Computed values

Crystal  Symmetry  Theory  Remark  Calculated band gap [eV]  measured
Bi2MgTe4  R-3m  HSE  -  1.0  -
PrSbTe  P4/nmm  r2SCAN+rVV10  4f levels left out  0.0  -
ordered In₀.₂₅Ga₁.₇₅O₃  P-1  r2SCANh  -  3.8  -
CsSbO₃  R-3  HSE  -  4.4  -
Al₄GeO₈  C2/m  r²SCAN  -  4.8  -
Tb3Ga8  Immm  r²SCAN  4f levels left out  0.0  -
double perovskite La₂MgGeO₆  -  DD-r2SCANH with spin-orbit coupling  -  6.9  -
LaAs₂  P2₁/c  HSE  -  0.4  -
NiSnF₆  R-3  r2SCAN+U  -  4.5  -
rhombohedral BS  -  HSE  -  2.9  band gap = 3.1 eV (rhombohedral layered r-BS, powder, 300 K, UV-visible absorption spectroscopy)
CaAgAs  Pnma  HSE  -  0.3  -
AgCdAlTe₃  Cm  DD-r2SCANH with spin-orbit coupling  -  1.5  -
DyFe₂Ge₂  I4/mmm  r²SCAN  4f levels left out  0.0  band gap = 0 eV (metallic, no gap)
ordered Mg₀.₅Zn₀.₅O  P3m1  DD-RSH-CAM with spin-orbit coupling  -  5.4  Mg0.5Zn0.5O (alloy): band gap = 4.5 eV (film, metastable solid solution)
ordered Cd₀.₇₅Zn₀.₂₅Se  P-43m  HSE  -  1.7  -
InGe2Sb  I-42d  HSE  -  0.0  -